[PBEsol] tetragonal Ba2RuSnO6 (#123): volume per atom = 13.4 Å³ per atom
[PET-OMat-S (machine-learned potential)] orthorhombic In4Al2P3As3 (#25), -3% (001) biaxial strain, out-of-plane dimension fixed: ΔE vs. the undeformed cell = 20.99 meV per atom, direction-averaged in-plane stress σip (positive for tension) = -4.638 GPa
[MACE-MPA-0 (machine-learned potential)] M-type yttrium orthotantalate: volume per atom = 12.7 Å³ per atom; vs experiment: YTaO4 (P2/c): volume 12.25 Å³/atom (diffraction)
[PBEsol] monoclinic SnWO5 (#6), ε_biax = -0.75% in the (001) plane: distance from Sn to its farthest first-shell neighbor = 2.174 Å, ε⊥ (normal to the (001) plane) = 0.189 %
[GLLB-SC] monoclinic GeSi2O6 (#15): hole conductivity effective mass (directional harmonic mean) = 2.445 m_0
[r2SCAN] orthorhombic MgCdHg3Te5 (#44): volume per atom = 35.1 Å³ per atom
[MACE-MPA-0 (machine-learned potential)] hexagonal Ta3Ni3Ge2Si (#174) (remark: without LO-TO splitting): maximum zone-center phonon frequency (no LO-TO splitting) = 386 cm^-1
[PBE] monoclinic MgZnSi2N4 (#7), ε_biax = +1% in the (001) plane: a-axis length = 5.104 Å, b lattice parameter = 5.345 Å, c-axis length = 8.144 Å, D_calc = 3.867 g/cm3, mean distance to the closest neighbouring atom = 1.837 Å, min. Zn–1NN distance = 2.069 Å
[PET-MAD-S 1.6 (machine-learned potential)] rhombohedral ZrTa4C5 (#166): E_form = -0.81 eV per atom
[HSEsol] cubic La2ScAlO6 (#225): computed Eg (direct) = 4.416 eV
[WC] high quartz (silicon dioxide), P = 6 GPa: computed Eg (direct) = 5.763 eV; vs experiment: SiO2 (P42/mnm) at ambient pressure: optical gap 8.75 eV (single crystal, 290 K, optical absorption threshold)
[rVV10] trigonal SnReS3Se (#156): volume per atom = 22.1 Å³ per atom
[PBE] GeInSbTe4, two-dimensional structure: E_form = -0.15 eV per atom
[SevenNet-0 (machine-learned potential)] cadmium(II) iodide, two-dimensional structure, under an in-plane biaxial strain of -3%: ΔE vs. the undeformed cell = 9.622 meV per atom, mean in-plane stress (σxx + σyy)/2 (negative in compression) = -1.016 N/m
[HSE06] cubic perovskite BaRuO3 (Pm-3m): largest on-site spin moment = 1.348 μB
[PBE] L12 InPt3 (#221): DOS near EF (about ±0.2 eV) = 0.791 states/eV per atom, avg. Fermi velocity vF = 3.792 10⁵ m/s, Hill-averaged shear modulus GH = 64.73 GPa, modulus of elasticity (Hill average) = 175.1 GPa, elastic stiffness constant C11 = 258.1 GPa, elastic stiffness constant C12 = 167.3 GPa
[HSE06@PBE] trigonal Zn3S2Se (#156): computed Eg (direct) = 2.670 eV
[PBEsol+D3(BJ)] Si2N2O (Cmc21), -2.4% biaxial strain in the (001) plane: computed Eg (direct) = 5.489 eV
[PBE] orthorhombic KScHf2O6 (#38): hole conductivity effective mass (directional harmonic mean) = 1.819 m_0
[SCAN] monoclinic PdNi3SiGe3 (#6), uniaxial [100] strain of +3.6%: computed electronic band gap = 0.00 eV
[GFN1-xTB (tight binding)] monoclinic WMo3S6Se2 (#6) (remark: doubtful: it relaxed to a cell whose proportions differ from the given one's by over 8%): hole conductivity effective mass (directional harmonic mean) = 0.971 m_0
[r2SCAN] tetragonal NiAl5 (#123): DOS near EF (about ±0.2 eV) = 0.360 states/eV per atom
[PBE] tetragonal Hf2Ge (#140): volume per atom = 19.5 Å³ per atom
[PBE] CaCdF4 (R-3m), +0.75% biaxial strain in the (10-10) plane: effective mass of electrons = 0.56 m_0